Simulation summary

* C49 TiSi2 (Cmcm): r2SCAN meta-GGA cell volume per atom 14 A^3/atom [measured: TiSi2 (Fddd): volume = 14.14 Å³/atom (diffraction)]
* high-temperature cubic BaSO4: DFT (PBE) cell volume per atom 17 A^3/atom [measured: BaSO4 (Pnma): volume = 14.44 Å³/atom (293 K, diffraction)]
* Nd2O4 (C2/m): r2SCAN meta-GGA cell volume per atom 15 A^3/atom
* LuOBr (Pmmn): r2SCAN meta-GGA cell volume per atom 23 A^3/atom [measured: LuOBr (P4/nmm): volume = 19.73 Å³/atom (293 K, diffraction)]
* CrCu6O8Br (Fm-3m): r2SCAN meta-GGA cell volume per atom 11 A^3/atom
* TlPt4Cs5 (I4mm): r2SCAN meta-GGA cell volume per atom 56 A^3/atom
* MgCoF6 (P21/c): r2SCAN+U cell volume per atom 11 A^3/atom
* Sr2B3H12Br (Cmcm): r2SCAN meta-GGA cell volume per atom 12 A^3/atom
* LiGdCu2Sb2 (P-3m1): r2SCAN meta-GGA cell volume per atom 20 A^3/atom
* La2RuI2 (P-3m1): r2SCAN+rVV10 cell volume per atom 35 A^3/atom
* BeEuF4 (Cmcm): DFT (PBE) cell volume per atom 16 A^3/atom
* TaLi3Se4 (I-42m): HSEsol cell volume per atom 24 A^3/atom
* Sn3GaCa5 (P63/mcm): r2SCAN meta-GGA cell volume per atom 29 A^3/atom
* Fe6GaGe (P4/mmm): r2SCAN meta-GGA cell volume per atom 12 A^3/atom
* Cu2CsBr3 (Cmcm): DFT (PBE) cell volume per atom 31 A^3/atom [measured: volume = 29.52 Å³/atom (diffraction)]
* MnRuVO6 (P312): r2SCAN+U cell volume per atom 10 A^3/atom
* Be3CuRu2 (P-3m1), spin-paired calculation: r2SCAN meta-GGA cell volume per atom 10 A^3/atom
* Na2Te2 (P63/mmc): r2SCAN+rVV10 cell volume per atom 31 A^3/atom
* Na3ScO3 (P63/mcm): r2SCAN meta-GGA cell volume per atom 14 A^3/atom
* ScBe2F7 (C2/c): PBE0 cell volume per atom 17 A^3/atom
* AuK2P (Cmcm): r2SCAN meta-GGA cell volume per atom 28 A^3/atom [measured: volume = 27.90 Å³/atom (diffraction)]
* Fe8V2C (Cmmm): r2SCAN meta-GGA cell volume per atom 12 A^3/atom
* Al8Fe9Y2 (R-3m): r2SCAN meta-GGA cell volume per atom 15 A^3/atom
* BeLiAs (F-43m): r2SCAN+rVV10 cell volume per atom 14 A^3/atom [measured: BeLiAs (P4/nmm): volume = 14.57 Å³/atom (diffraction)]
* monoclinic NaSbS2 (C2/c): r2SCAN meta-GGA cell volume per atom 24 A^3/atom [measured: NaSbS2 (P-1): volume = 23.95 Å³/atom (diffraction)]
* Li7Si2O6(AsO4) (Pmn21): r2SCAN meta-GGA cell volume per atom 10 A^3/atom
* SrIr4B4 (P42/n): DFT (PBE) cell volume per atom 13 A^3/atom
* V2SCl2 (R3m): r2SCAN meta-GGA cell volume per atom 20 A^3/atom
* AgRb2Cl4 (I4/mmm): HSE06 hybrid DFT cell volume per atom 30 A^3/atom
* PtBa3Po2 (P-3m1): r2SCAN+rVV10 cell volume per atom 41 A^3/atom
* SrO4 (I4/mcm): r2SCAN meta-GGA cell volume per atom 14 A^3/atom
* EuB2O3F2 (Pmn21): r2SCAN meta-GGA cell volume per atom 10 A^3/atom